## GdRhIn5 (P4/mmm, #123)
PBEsol results
volume per atom: 22.4 Å³ per atom

## K (Im-3m, #229)
rev-vdW-DF2 results
c44: 2.71 GPa
Poisson's ratio νH in the Hill approximation: 0.367
lab value: C44 1.88 GPa (cubic, single crystal, 295 K), Poisson's ratio 0.35 (bcc, polycrystal, derived from measured elastic moduli)

## CoNiGeSi (Pmm2), +2.4% uniaxial strain along [001]
PET-OMat-S (machine-learned potential) results
remark: doubtful: it relaxed to a cell whose proportions differ from the given one's by over 8%
energy relative to the unstrained structure: 4.907 meV/atom
uniaxial stress σ (positive in tension): 5.345 GPa

## AuBiSe2 (P3m1, #156)
PET-OMat-S (machine-learned potential) results
remark: without LO-TO splitting
highest optical phonon frequency at Γ: 166 cm^-1

## ordered InP0.8As0.2 (R3m, #160)
PET-MAD-S 1.6 (machine-learned potential) results
remark: without LO-TO splitting
highest optical phonon frequency at Γ: 334 cm^-1

## Nb2CSi (Pmmn, #59), at 3 GPa
r2SCAN results
volume per atom: 14.0 Å³ per atom

## antiperovskite Ca3SnO (Pm-3m, #221), +1.5% biaxial strain in the (001) plane
PBEsol results
energy relative to the unstrained structure: 3.835 meV/atom
mean in-plane normal stress in the tension-positive convention: 1.879 GPa

## Pb2ZrHfO6 (R3m, #160), +1.6% uniaxial strain along [0001], other dimensions held
PBE results
calculated min. direct gap: 3.119 eV

## ordered Zr0.5Ti0.5H (Pmmm, #47), -1% biaxial strain in the (010) plane
PET-OMAD-S (machine-learned potential) results
energy relative to the unstrained structure: 0.890 meV/atom
mean in-plane normal stress in the tension-positive convention: -1.159 GPa

## GeC (R-3m, #166), at 6 GPa
PBE+D3(BJ) results
volume per atom: 13.4 Å³ per atom

## ordered Hf0.25Zr0.75S2 (P-42m, #111)
SevenNet-0 (machine-learned potential) results
enthalpy of formation: -1.39 eV per atom

## CsCl-type NaBr (Pm-3m)
r2SCAN results
calculated min. direct gap: 4.402 eV
lab value: NaBr (Fm-3m): band gap 7.1 eV

## FeNiGe2O6 (C2/c, #15)
PBE+U results
total magnetic moment per atom: 0.20 μB/atom

## Rb2SnO2 (P212121, #19), -1.5% biaxial strain in the (001) plane, other dimensions held
PBE results
lowest Γ-point phonon frequency excluding acoustic modes (imaginary reported as negative): 29.31 cm^-1

## Ga3ScO6 (R3, #146)
MACE-MPA-0 (machine-learned potential) results
lowest Γ-point phonon frequency excluding acoustic modes (imaginary reported as negative): 148.0 cm^-1

## AuGa2 (P4/mmm, #123)
r2SCAN results
remark: doubtful
average Fermi velocity: 9.883 10⁵ m/s